Simulation summary

r2SCAN+D3(BJ) run on SnNbS2Se2 in C2/m, No. 12, +4.5% shear strain between [010] and [001] finished: mean distance to the closest neighbouring atom = 2.553 Å, shortest Nb–X distance (X in the first shell) = 2.483 Å, distance from niobium to the furthest atom in its first coordination sphere = 2.607 Å
rMS-RPBEl run on In2Ti5 in C2/m, No. 12 finished: D(E) averaged from about 0.2 eV below to about 0.2 eV above EF = 0.956 states/eV per atom
WC run on cubic VPbO3 (remark: doubtful: the k-mesh, or the interpolation on it, may be too coarse) finished: DOS spin polarization near EF = 18.60 %, largest local magnetic moment (spin contribution) = 0.329 μ_B
HSE06 run on AlGaSTeSe in P1, No. 1 finished: strong optical absorption onset E_onset at 10 μm⁻¹ = 3.360 eV, power reflection coefficient at 589 nm = 20.80 %, 589 nm refractive index = 2.677, extinction coefficient k at 589 nm = 0.000, 193 nm refractive index = 2.417, extinction coefficient k at 193 nm = 2.213
HISS run on Lu4Y3GdO12 in Pm, No. 6 finished: net magnetization = 0.35 Bohr magnetons per atom
PBEsol run on Al6Ga2Fe in P-62m, No. 189, spins 120° spiral finished: cell volume per atom = 15.4 Å^3/atom
PBEsol run on CoCa3O in Pm-3m, No. 221, spins up-up-down finished: net magnetization = 0.07 Bohr magnetons per atom
r2SCANh run on CrFrS2 in R-3m, No. 166, spins parallel finished: net magnetization = 0.75 Bohr magnetons per atom
r2SCAN run on InFeMn6O2 in Fm-3m, No. 225, -3.6% biaxial strain in the (001) plane finished: net magnetization = 2.42 Bohr magnetons per atom
MACE-MPA-0 (machine-learned potential) run on FeCaSi2 in Cmcm, No. 63 finished: cell volume per atom = 17.3 Å^3/atom
DD-r2SCANH run on α-N in Pa-3, No. 205 finished: calculated band gap Eg = 14.50 eV; vs measured: N2 (Pa-3): optical gap 8.5 eV (film, 6 K, VUV absorption)
PBEsol0 run on TiCa2O3F2 in P4/nmm, No. 129, on the lattice of Sr2TiO3F2 finished: calculated band gap Eg = 4.49 eV
PET-MAD-S 1.6 (machine-learned potential) run on Al4Ga3InAs8 in C2, No. 5 finished: elastic-constant Debye temperature TD = 331.5 K
SevenNet-0 (machine-learned potential) run on Y3CoAl3Si2 in P-62m finished: K0 = 86 GPa
r2SCAN run on AlIn3P2As2 in P3m1, No. 156 finished: C33 = 138.2 GPa, C44 = 27.69 GPa, Poisson's ratio (Hill) = 0.284, Vickers hardness (empirical model) = 5.085 GPa, longitudinal sound velocity vl (polycrystalline) = 4.862 km s⁻¹, transverse wave speed cT in a polycrystalline solid = 2.672 km s⁻¹
PBEsol run on A-type Gd2O3, +5.4% shear strain between [11-20] and [1-100] finished: largest local magnetic moment (spin contribution) = 6.778 μ_B, total energy per atom referenced to zero strain = 6.363 meV/atom, stress in shear = 2.748 GPa